Computed values

According to EAM (force field), tetragonal Fe2CoNi in P4/mmm (remark: doubtful: it relaxed to a cell whose proportions differ from the given one's by over 8%; without LO-TO splitting) has a highest-frequency Γ mode without LO–TO splitting of 278 cm⁻¹. According to PET-OMat-S (machine-learned potential), monoclinic TaNb3Ru2Si4 in Cm (remark: without LO-TO splitting) has a highest-frequency Γ mode without LO–TO splitting of 490 cm⁻¹. At the DFT (r2SCAN) level, trigonal SrAlGeH in P3m1 ((10-10) biaxial strain, ε_∥ = +2%, ε_⊥ = 0) (remark: doubtful: the cell may not be fully relaxed; without LO-TO splitting) shows a highest-frequency Γ mode without LO–TO splitting of 1295 cm⁻¹. When unstrained SrAlGeH (P3m1) is measured, the highest zone-centre phonon is 1250 cm⁻¹ (powder, infrared and inelastic neutron scattering). According to PET-MAD-S 1.6 (machine-learned potential), K5Br4I in C2/m (remark: without LO-TO splitting) has a highest-frequency Γ mode without LO–TO splitting of 132 cm⁻¹.